We ran HSE06 on Rb2Cu2ZrS4 in C2/m and found that its calculated smallest valence-to-conduction band separation at the same k-point is 0.81 eV.

We ran r2SCAN on orthorhombic SrCuO2 and found that its calculated smallest valence-to-conduction band separation at the same k-point is 1.13 eV. In experiments on SrCuO2 (Cmcm), the band gap is 1.42 eV (single crystal, 300 K, polarized absorption).

When BeClF in I-4 is calculated with r2SCAN0, the calculated smallest valence-to-conduction band separation at the same k-point is 8.90 eV, the density is 2.00 g/cm^3 and the energy above the lowest-energy combination of other phases is 21 meV/atom.

When CsKH2 in R-3m is calculated with HSE06, the calculated smallest valence-to-conduction band separation at the same k-point is 3.55 eV.

We ran r2SCAN on Ca2CoH5 in I4mm and found that its calculated smallest valence-to-conduction band separation at the same k-point is 0.48 eV.

When α-AgGaO2 in R-3m is calculated with r2SCAN, the calculated smallest valence-to-conduction band separation at the same k-point is 2.32 eV. When AgGaO2 (β, Pna21) is measured, the band gap is 2.1 eV.

We ran HSEsol on K2PdS2 in Immm and found that its calculated smallest valence-to-conduction band separation at the same k-point is 2.83 eV, its density is 3.53 g/cm^3 and its energy above the lowest-energy combination of other phases is -69 meV/atom.

When KMnAs in P4/nmm is calculated with r2SCAN+rVV10, the calculated smallest valence-to-conduction band separation at the same k-point is 1.33 eV.

When tribarium tungstate (Ba3WO6) in P21/c is calculated with HSE06, the calculated smallest valence-to-conduction band separation at the same k-point is 4.40 eV.

When RaAc2O4 in Fd-3m is calculated with HSE06, the calculated smallest valence-to-conduction band separation at the same k-point is 3.83 eV, the density is 7.74 g/cm^3 and the energy above the lowest-energy combination of other phases is 3 meV/atom.

We ran HSE06 on KLuO2 in R-3m and found that its calculated smallest valence-to-conduction band separation at the same k-point is 5.38 eV and its density is 6.65 g/cm^3.

We ran HSE06 on Ca2Y2BeN4 in C2/m and found that its calculated smallest valence-to-conduction band separation at the same k-point is 1.88 eV.

We ran HSE06 on caesium hydride (CsH) in Pm-3m and found that its calculated smallest valence-to-conduction band separation at the same k-point is 3.65 eV. When CsH (Fm-3m) is measured, the band gap is 4.4 eV (at zero pressure).

When Cs2GeI3Cl3 in R3m is calculated with HSE06, the calculated smallest valence-to-conduction band separation at the same k-point is 1.49 eV, the density is 3.76 g/cm^3 and the energy above the lowest-energy combination of other phases is 55 meV/atom.

We ran r2SCANh on Be4In5Al3S16 in P-1 and found that its calculated smallest valence-to-conduction band separation at the same k-point is 2.79 eV and its density is 3.77 g/cm^3.

When RbAuSe2 in C2/m is calculated with HSE06, the calculated smallest valence-to-conduction band separation at the same k-point is 1.75 eV, the density is 5.30 g/cm^3 and the energy above the lowest-energy combination of other phases is 36 meV/atom.

We ran HSE06 on stannite copper zinc silicon selenide and found that its calculated smallest valence-to-conduction band separation at the same k-point is 1.61 eV. In the lab, Cu2ZnSiSe4 (wurtz-stannite, Pmn21) shows a smallest direct gap of 2.35 eV (300 K).

When Cs3TeCl in P63/mmc is calculated with HSE06, the calculated smallest valence-to-conduction band separation at the same k-point is 3.28 eV.

We ran HSE06 on Cs2MgGe4 in Fddd and found that its calculated smallest valence-to-conduction band separation at the same k-point is 2.08 eV.

We ran HSE06 on CsPbTaO4 in Cm and found that its calculated smallest valence-to-conduction band separation at the same k-point is 3.75 eV.

When Rb2Te2 in P-62m is calculated with r2SCAN+rVV10, the calculated smallest valence-to-conduction band separation at the same k-point is 1.23 eV.

When Lu2O2(SO4) in C2/c is calculated with PBE, the calculated smallest valence-to-conduction band separation at the same k-point is 5.33 eV.

We ran HSE06 on TiGeTe2Se in Pnma and found that its calculated smallest valence-to-conduction band separation at the same k-point is 0.47 eV.

We ran r2SCAN on ScBN2 in R-3m and found that its calculated smallest valence-to-conduction band separation at the same k-point is 3.27 eV.

When RbS in Cmce is calculated with HSE06, the calculated smallest valence-to-conduction band separation at the same k-point is 3.16 eV.

We ran HSE06 on TlSc2O3Cl3 in P-3m1 and found that its calculated smallest valence-to-conduction band separation at the same k-point is 2.32 eV.

We ran HSE06 on Cs3Rb3SeS2 in P-62m and found that its calculated smallest valence-to-conduction band separation at the same k-point is 2.88 eV.

When MgNbO3 in P-1 is calculated with HSE06, the calculated smallest valence-to-conduction band separation at the same k-point is 1.88 eV.

We ran r2SCAN+U on Rb2Mn5O9 in P-3m1 and found that its calculated smallest valence-to-conduction band separation at the same k-point is 0.74 eV.

When Rb4BiSnI3 in R3m is calculated with HSE06, the calculated smallest valence-to-conduction band separation at the same k-point is 0.62 eV.

When As2Se2S in P21/c is calculated with HSE06+D3, the calculated smallest valence-to-conduction band separation at the same k-point is 2.10 eV, the density is 4.83 g/cm^3 and the energy above the lowest-energy combination of other phases is 8 meV/atom.

We ran HSE06 on Lu2Hf2O7 in P1 and found that its calculated smallest valence-to-conduction band separation at the same k-point is 5.52 eV, its calculated band gap in the presence of spin-orbit coupling is 5.51 eV, its density is 9.96 g/cm^3 and its energy above the lowest-energy combination of other phases is 34 meV/atom. Measurements on Lu2Hf2O7 (defect-fluorite, Fm-3m) find a density of 9.95 g/cm³.